Calculated properties

| Formula | Symmetry | Case | measured | Functional | Result |
|---|---|---|---|---|---|
| cubic BaF2 | Fm-3m | r²SCAN-relaxed geometry | refractive index 1.4 (approximate) | r2SCAN with independent particles and HSE06's gap, at long wavelengths | index of refraction 1.50; optical anisotropy Δn 0.000 |
| gamma′-Fe4N | - | - | Fe4N (P-43m): volume 10.89 Å³/atom (diffraction) | r2SCAN-L | V/N 11 Å3/atom |
| Be2(BO3)(OH) | Pbca | - | - | r2SCAN0 | formation energy -2.6 eV atom⁻¹ |
| lakargiite (CaZrO3) | - | - | - | r2SCAN | C33 269 GPa; C44 84.6 GPa; C66 96.3 GPa |
| NdScO3 | Pnma | - | a = 5.777, b = 8.005, c = 5.577 Å (diffraction, on the paper's own axes) | vdW-DF-cx | unit-cell edge length a 5.781 angstrom; b 7.981 angstrom; c lattice constant 5.557 angstrom |
| NaBH4 | P42/nmc | - | a = 4.332, c = 5.869 Å (10 K, neutron powder diffraction) | revPBE+D3 | unit-cell edge length a 4.226 angstrom; c lattice constant 5.761 angstrom |
| bismuthinite (Bi2S3) | Pnma | - | formation enthalpy -143.1 kJ/mol (298 K, tabulated standard enthalpy of formation) | r2SCAN+D3 | formation energy -0.5 eV atom⁻¹ |
| cubic Na2S | - | - | C44 21.3 GPa (antifluorite) | rVV10 | C33 55.9 GPa; C44 18.1 GPa; C66 18.1 GPa |
| rock salt HfN | - | - | bulk modulus 306 GPa (rock salt, from single-crystal elastic constants) | PBE+D3 | bulk elastic modulus 278 GPa |
| Pb5(PO4)3Cl | P63/m | - | - | HSE06+D3 | calculated minimum direct band gap 4.81 eV |
| pyrite-type ZnS2 | - | - | - | rev-vdW-DF2 | V/N 18 Å3/atom |
| ZrW2O8 | P213 | - | bulk modulus 104.3 GPa (0 K, resonant ultrasound) | optB86b-vdW | bulk elastic modulus 94 GPa |
| wolframite-type MnMoO4 | P2/c | - | - | RPBE | m_spin(Mn) 3.93 μ_B |
| LiSrAl3N4 | P-1 | - | - | r2SCAN0 | calculated minimum direct band gap 5.47 eV |
| Ag8GeS6 | Pna21 | on the r2SCAN structure | band gap 1.4 eV (single crystal) | G0W0 from HSE06 | calculated bandgap energy 1.8 eV |
| stannite-type Cu2CoSnS4 | - | - | - | PBE0 | calculated bandgap energy 2.4 eV |
| CoSn-type RhPb | - | - | volume 20.61 Å³/atom (diffraction) | revPBE | V/N 22 Å3/atom |
| CrSi | P213 | - | formation enthalpy -15 kcal/mol (298 K) | PBE0 | formation energy 0.0 eV atom⁻¹ |
| monoclinic Cu2GeS3 | - | - | band gap 1.65 eV (powder, 295 K, quantum-efficiency edge) | BLYP | calculated bandgap energy 0.1 eV |
| fluorite CdF2 | - | r²SCAN-relaxed geometry | refractive index 1.576 (fluorite, single crystal, at 589 nm) | r2SCAN with independent particles and r2SCAN's gap, at 589 nm | index of refraction 1.66; optical anisotropy Δn 0.000 |
| Th3N4 | R-3m | - | formation enthalpy -1315 kJ/mol (298.15 K, National Bureau of Standards evaluation of thermochemical measurements) | AM05 | formation energy -1.6 eV atom⁻¹ |
| Gd5Si3 | P63/mcm | - | a = 8.51 Å | RPBE | unit-cell edge length a 8.666 angstrom; c lattice constant 6.465 angstrom |
| BaFeSi4O10 | P4/ncc | - | - | RPBE | m_spin(Fe) 3.36 μ_B |
| hexagonal YMnO3 | P63cm | - | ordered moment 2.9 μB (hexagonal, for Mn, 30 K, neutron powder diffraction) | r2SCAN | m_spin(Mn) 3.17 μ_B |